Computed values

FeCoNi [Pnma]
functional: DFT-PBEsol
net magnetic moment: 1.53 μB/atom
measured: Fe0.3333Co0.3333Ni0.3333 (alloy, Fm-3m): saturation moment per atom = 1.7 μB (5 K, SQUID magnetometry)

Ti4CuZn [P4/mmm], (110) surface, 4.1 Å film
functional: DFT-r2SCAN
mean distance to the nearest neighbour: 2.576 Å
distance between the film's outermost nuclei: 3.306 Å
shortest distance between two atoms: 2.488 Å

Zr5TiN6 [P-3m1], Sn substituting for Ti, 1 in 4
functional: DFT-r2SCAN
density of states within about 0.4 eV of the Fermi level: 0.351 states/eV per atom

Ag10In3SnSb2 [Pm], neutral O interstitial, 32-atom cell, from the pure elements
functional: DFT-r2SCAN
formation energy: -1.10 eV

NiAgIn2(010) [Imm2], 4.3 Å thick film
functional: HISS
remark: doubtful: the cells may differ in a second way, such as a distortion that only some of them made, so their differences needn't come from the stated change
density of states within about 0.2 eV of the Fermi level: 0.505 states/eV per atom

K2NaI3 [Immm], (100) surface, 9.5 Å film
functional: DFT-r2SCAN
ionization energy: 5.68 eV

CrPtPd6 [P4/mmm], neutral Pt-on-Pd antisite (site 1 of 2), cell size N_atoms = 32
functional: DFT-HSE06
density of states within about 0.4 eV of the Fermi level: 0.721 states/eV per atom
spin polarisation near the Fermi level: 55.32 %
largest spin moment on one atom: 3.696 μB

Fe3Si4 [C2/m], (010) surface, 5.4 Å film
functional: DFT-PBEsol
work function: 4.73 eV